First-principles data

Ni1 Ru3 Si8 in R-3m; PET-OMat-S (machine-learned potential); bulk modulus: 157 GPa
Si5 Sn1 in P3m1; DFT (PBE); bulk modulus: 74 GPa
Br1 Cs2 F1 in P4/mmm; PET-MAD-S 1.6 (machine-learned potential); bulk modulus: 15 GPa
sphalerite zinc selenide; PBE+D3; bulk modulus: 65 GPa; vs lab value: bulk modulus 62.4 GPa
B1 Mn6 N1 Zn2 in P4/mmm; MACE-MPA-0 (machine-learned potential); bulk modulus: 138 GPa
gamma-titanium aluminide in P4/mmm; r2SCAN meta-GGA; bulk modulus: 122 GPa; vs lab value: TiAl (γ, P4/mmm): bulk modulus 111 GPa
Hf1 O4 Sn1 in Cmmm; DFT (PBE); bulk modulus: 179 GPa
Cu (copper) in Fm-3m; DFT (PBE); bulk modulus: 145 GPa; vs lab value: bulk modulus 137.8 GPa
fluorite-type cobalt disilicide; optB88-vdW; bulk modulus: 159 GPa; vs lab value: CoSi2 (Fm-3m): bulk modulus 158 GPa (298 K, 660 A film on Si(100), from fitted C11 and C12, Brillouin scattering)
NiAuSn8 in C222; MACE-MPA-0 (machine-learned potential); bulk modulus: 54 GPa
H1 Ni1 S2 in Cmcm; PET-OMat-S (machine-learned potential); bulk modulus: 75 GPa
As3 Ga4 Sb1 in P-43m; DFT (PBEsol); bulk modulus: 62 GPa
C4 Nb1 Ti1 W2 in Pmm2; MACE-MPA-0 (machine-learned potential); bulk modulus: 359 GPa
PI₃ (phosphorus triiodide) in P6₃; rev-vdW-DF2; bulk modulus: 9 GPa
Cd1 S5 Zn4 in R3m; PET-OMat-S (machine-learned potential); bulk modulus: 65 GPa
τ-MnAl in P4/mmm; DFT-LDA; bulk modulus: 155 GPa
Pt2IrNiSi4 in Pm; MACE-MPA-0 (machine-learned potential); bulk modulus: 183 GPa
Al2 Ga1 N4 Sc1 in P3m1; DFT (PBE); bulk modulus: 168 GPa
Zn2BiNbN4 in Pm; PET-OMAD-S (machine-learned potential); bulk modulus: 131 GPa
C7 Si1 in P-43m; DFT-LDA; bulk modulus: 362 GPa
trigonal selenium in P3₁21; optB88-vdW (remark: doubtful: it relaxed to a cell whose proportions differ from the given one's by over 8%); bulk modulus: 24 GPa; vs lab value: bulk modulus 9.1 GPa (hexagonal, 298 K)
B1 In1 Sc3 in Pm-3m, in the Sc₃InN lattice; DFT (PBEsol); bulk modulus: 134 GPa
Ga5 In1 P6 in Cm; MACE-MPA-0+D3(BJ) (machine-learned potential); bulk modulus: 84 GPa
Al1 Ga2 P3 in P3m1; DFT (PBE); bulk modulus: 78 GPa